{"formula": "orthorhombic Eu₂BiSb₂", "sg": "Immm, #71", "case": "uniaxially strained by +2% along [010], zero transverse strain", "xc": "GGA-PBEsol", "theoretical band gap E_g [eV]": 0.00}
{"formula": "monoclinic VRe", "sg": "P2₁/m, #11", "xc": "r²SCAN", "theoretical band gap E_g [eV]": 0.00}
{"formula": "Ta8Ni", "sg": "I4/mmm", "xc": "GGA-PBEsol", "theoretical band gap E_g [eV]": 0.00}
{"formula": "Al3B3N5Sb", "sg": "Cm", "xc": "r2SCAN+D3(BJ)", "theoretical band gap E_g [eV]": 0.00}
{"formula": "trigonal W₂RuCo₂Si₄", "sg": "P3m1, #156", "xc": "TASK", "theoretical band gap E_g [eV]": 0.30}
{"formula": "tetragonal Sc₂NbVO₈", "sg": "I4̄m2, #119", "case": "at the lattice parameters of Y₂NbVO₈", "xc": "AK13", "theoretical band gap E_g [eV]": 3.35}
{"formula": "monoclinic ordered Zn₀.₃₇₅Hg₀.₆₂₅S", "sg": "Pm, #6", "xc": "r²SCAN", "theoretical band gap E_g [eV]": 0.54}
{"formula": "monoclinic CBr₂OS", "sg": "P2₁/c, #14", "case": "at the lattice parameters of CCl₂OS", "xc": "HSE06+D3(BJ)", "theoretical band gap E_g [eV]": 3.73}
{"formula": "MgTa2O6", "sg": "P42/mnm", "case": "-3% biaxial strain in the (001) plane", "xc": "DSH", "theoretical band gap E_g [eV]": 5.54, "experiment": "MgTa2O6 (P42/mnm): optical gap = 4.28 eV (at an unstated temperature, from the absorption edge in transmission, on a single crystal)"}
{"formula": "Fe3N2", "sg": "R-3c", "case": "spins 120° order", "xc": "DFT-LDA", "theoretical band gap E_g [eV]": 0.00}
{"formula": "trigonal In₂ZrCl₆", "sg": "P3̄m1, #164", "xc": "HSE", "theoretical band gap E_g [eV]": 3.48}
{"formula": "trigonal Nb₃TeI₇", "sg": "P3m1, #156", "xc": "TASK", "theoretical band gap E_g [eV]": 0.87}
{"formula": "monoclinic Cr₄Mo₃", "sg": "C2/m, #12", "xc": "M06-SX", "theoretical band gap E_g [eV]": 0.00}
{"formula": "Pd2Cu5", "sg": "C2/c", "xc": "vdW-DF2", "theoretical band gap E_g [eV]": 0.00}
{"formula": "rhombohedral MgLa₂CrO₆", "sg": "R3̄, #148", "case": "biaxial ε_∥ = +1.6%, (0001) plane", "xc": "MS1", "theoretical band gap E_g [eV]": 0.00}
{"formula": "orthorhombic Zr₂VGe₆", "sg": "C222, #21", "xc": "HSE", "theoretical band gap E_g [eV]": 0.00}